[hybrid DFT (HSE06)] SnCrSe3 (space group #148): computed band gap = 0.90 eV
[r²SCAN+rVV10] PtZn3Cd8Te12 (space group #1), non-spin-polarized: formation energy = -0.43 eV/atom
[r²SCAN+rVV10] SnNaSbTe3 (space group #12), neutral vacancy on the Te sublattice (VTe), Te-rich chemical potentials: formation energy = 1.79 eV
[hybrid DFT (HSE06)] Mo4TbNa5O16 (space group #88) (remark: 4f levels left out): computed band gap = 5.39 eV
[DFT (r2SCAN)] Ti2CuSi2 (space group P4/mbm): mean surface energy of the equilibrium shape = 1.82 J/m², share of the equilibrium shape on its main form of face = 41.4 %, flatness of the equilibrium shape = 1, elongation of the equilibrium shape = 1.11, sphericity of the equilibrium shape = 0.95, formation energy of a 5 nm particle = -0.378 eV per atom
[r²SCAN+rVV10] InSb3Te6 (space group #166): formation energy = -0.20 eV/atom
[derived from a search for surface states (r²SCAN)] V2Bi4O11 (space group #14): share of the crystal's semilocal gap that the face keeps = 87 %
[r²SCAN+rVV10] CoLaN3 (space group #12): electrons' distance to the next band at their edge = 0.46 eV, holes' least distance to the next band, among the states near their edge = 0.47 eV, hole mass in the lightest direction = 1.13 mₑ, hole mass in the heaviest direction = 21.86 mₑ, distance from the holes' edge to the other spin's = 0.00 eV, holes' distance to the next band at their edge = 0.90 eV
[DFT (r2SCAN)] Be2Ni7Er3 (space group #166), (10-14)-oriented surface, non-spin-polarized: work function = 3.44 eV
[r²SCAN+U] Mo4Y4O11 (space group #55): computed band gap = 1.47 eV
[DFT (r2SCAN)] ZnAs2 (space group #14): volume = 23.2 Å³/atom; vs experiment: volume 23.29 Å³/atom (diffraction)
[r²SCAN+rVV10] Y2PbTe4 (space group #12): computed band gap = 1.63 eV